DD-RSH-CAM predicts that AgAlS2 (R-3m) has a calculated band gap of 2.92 eV. As measured, AgAlS2 (I-42d) has a band gap of 3.13 eV (single crystal, room-temperature gap).
GGA-PBEsol gives CsAg2RhF6 (R-3) (+1.6% uniaxial strain along [11-20]) (remark: without LO-TO splitting) a highest zone-center phonon of 498 cm⁻¹.
SOGGA gives CsHgBiBr3Cl3 (P1, triclinic) (remark: doubtful) a hole mass (harmonic mean over directions) of 8.989 m_e.
HSE06 hybrid DFT predicts that AlYZn4 (P6/mmm, hexagonal) has an elastic constant C33 of 125.3 GPa, an elastic constant C44 of 25.89 GPa, a Poisson's ratio (Hill average) of 0.296, a longitudinal speed of sound in a polycrystal of 4.565 km/s, a transverse speed of sound in a polycrystal of 2.457 km/s and an elastic Debye temperature of 312.3 K.
AM05 predicts that Na2PdF3Br (Amm2) has a volume of 16.9 Å³ per atom.
r2SCAN+D3(BJ)-ATM predicts that Mg5NbO6 (C2/m, monoclinic) has a formation energy of -2.54 eV per atom.
HSE06 hybrid DFT gives CsBeP (P-6m2) a calculated smallest direct gap of 1.925 eV.
PET-MAD-S 1.6 (machine-learned potential) predicts that MgCd5S4Te2 (P1) (remark: without LO-TO splitting) has a highest zone-center phonon of 333 cm⁻¹.
rigid-ion Morse (force field) predicts that ZnAl2O4 spinel (Fd-3m) (-2.25% uniaxial strain along [111], other dimensions held) has an energy relative to the unstrained cell of 5.989 meV/atom and a uniaxial stress, positive in tension of -9.225 GPa.
r2SCAN+D3(BJ)-ATM predicts that MoSi3C4 (Cm) has a volume of 11.0 Å³ per atom.
optB88-vdW gives rocksalt tantalum carbide (+3% uniaxial strain along [111]) (remark: doubtful) an energy relative to the unstrained cell of 13.18 meV/atom.
MACE-MPA-0 (machine-learned potential) predicts that Be2PN3 (Cmc21) has a bulk modulus of 209 GPa.
SCAN+rVV10 gives InAlWO6 (P-31c) (+1% biaxial strain in the (0001) plane) an energy relative to the unstrained cell of 2.608 meV/atom and a mean in-plane stress, positive in tension of 3.684 GPa.
DFT-LDA gives MgGaAsO (Pca21) a volume of 16.3 Å³ per atom.
HSE12s gives ordered Pd4Te0.5S0.5 (P-4, tetragonal) a volume of 15.9 Å³ per atom.
TPSS gives CoB (Cmcm) a volume of 7.6 Å³ per atom. When CoB (Pnma) is measured, the volume is 7.86 Å³/atom (diffraction).